DFT results

| compound | symmetry | system | measured | functional | result |
|---|---|---|---|---|---|
| monoclinic MnLa2O5 | P2_1/c | - | - | r2SCAN+U | E above hull 0.0 meV atom⁻¹; crystal density 6.82 g/cm^3 |
| cubic Rb2SbBr6 | Fm-3m | - | Rb2SbBr6 (I41/amd): volume 34.54 Å³/atom (diffraction) | r2SCAN+rVV10 | volume 33 Å^3/atom |
| trigonal NbHf2C3 | P-3m1 | - | - | DFT-r2SCAN | R(450 nm) 39 %; R(550 nm) 37 %; R(633 nm) 31 %; R(650 nm) 31 % |
| CsCl-type RhHf | - | - | - | DFT-r2SCAN | unscreened Drude ħω_p 7.09 eV; first (lowest) plasmon energy 12.24 eV; localised surface plasmon Q factor (−ε1/ε2) for 633 nm light 0.95; solar absorptance of an opaque sample 38 %; luminous transmittance of a 10 nm thick film 59 %; mean interband ε″ (800–2500 nm) 14 |
| orthorhombic IrRhRuTi | Pmmm | - | - | DFT-r2SCAN | ⟨V_Bader⟩(Ti) 8.6 Å³; ⟨V_Bader⟩(Ru) 15.0 Å³; ⟨V_Bader⟩(Rh) 15.2 Å³; ⟨V_Bader⟩(Ir) 17.5 Å³ |
| hexagonal SnPt2Sb | P-6m2 | - | - | DFT-r2SCAN | electronic density of states N(EF) with SO coupling 0.36 per eV per atom |
| Y2NiIr4Ga3 | P-4m2 | - | - | DFT-r2SCAN | n(Ga 4s) per atom summed over filled states 1.2; mean energy of the filled gallium 4s states measured from the Fermi level -7.38 eV; n(Ga 4p) per atom summed over filled states 2.3; mean energy of the filled gallium 4p states measured from the Fermi level -3.55 eV |
| cubic Fr2Te | Fm-3m | - | - | r2SCAN+rVV10 | ⟨V_Bader⟩(Fr) 48.7 Å³; ⟨V_Bader⟩(Te) 65.2 Å³ |
| tetragonal Sn4ZnAu3Ca2 | P-4m2 | 119Sn Mössbauer resonance | - | DFT-r2SCAN | mean isomer shift δ with respect to CaSnO3 or SnO2 1.94 mm/s |
| orthorhombic CrGaCdO4 | Imma | - | - | r2SCAN+U shifted to the HSE06 gap | n (E ∥ a, λ = 589 nm) 2.04; nb(589 nm) 2.09; refractive index n in the crystallographic c direction at λ = 589 nm 2.06 |
| BiCu3Se4 | Pmn21 | - | - | DFT-r2SCAN | ⟨V_Bader⟩(Bi) 28.0 Å³; ⟨V_Bader⟩(Cu) 14.9 Å³; ⟨V_Bader⟩(Se) 28.5 Å³ |
| hexagonal Mn6HfGe6 | P6/mmm | - | - | DFT-r2SCAN | volume 14 Å^3/atom |